formula, space group, system, method, remark, result, experiment
BN, "P-6m2, hexagonal", -, r²SCAN, -, energy of formation -1.4 eV per atom, "BN (P63/mmc): formation enthalpy -250.7 kJ/mol (powder, 298.15 K, fluorine bomb calorimetry)"
Pr2CuTl, "Fm-3m, cubic", -, r²SCAN, 4f moments left out, net moment 0.1 μB per atom, -
Zn2GaAsTe2, "Imm2, orthorhombic", -, DD-RSH-CAM with spin-orbit coupling, -, calculated excess of the least direct gap over the band gap by DD-RSH-CAM 0.00 eV, -
NaCuTe2, "I-4m2, tetragonal", -, r²SCAN+rVV10, -, density 5.36 g/cm³; energy above competing phases 101 meV/atom; cohesive energy 2.94 eV/atom; states at Fermi level 0.27 per eV per atom, -
Cd3Si8C8, "P3m1, trigonal", "wavelength: 450, thickness: 10", "r²SCAN, from the optical spectrum", -, plasma energy of the free electrons 2.92 eV, -
LiAl2, "Fd-3m, cubic", -, r²SCAN, -, net moment 0.0 μB per atom, -
Na4IrGe, I422, -, r²SCAN, -, resistivity at 300 K of a square wire 8 nm wide in r2SCAN 13.4 μΩ cm, -
CsCaI3, P63/mmc, -, r²SCAN+rVV10, -, mean electron mass 0.79 electron masses, -
SrIn2P2, "P6_3/mmc, hexagonal", -, r²SCAN, -, density-of-states mass of the electrons 0.11 mₑ; electron mass in the lightest direction 0.09 mₑ; electron mass in the heaviest direction 0.13 mₑ; electrons' distance to the next band at their edge 0.80 eV; density-of-states mass of the holes 0.29 mₑ; hole mass in the lightest direction 0.08 mₑ, -
CaBeAl2Si, "I4mm, tetragonal", -, r²SCAN, -, resistivity at 300 K 22 μΩ cm, -
K2BaSnS4, "Cm, monoclinic", -, r²SCAN+rVV10, without LO-TO splitting, top optical phonon 336 cm⁻¹, -
K2NbO3(OH), "P2/c, monoclinic", -, r²SCAN, -, volume 13 Å³ per atom, -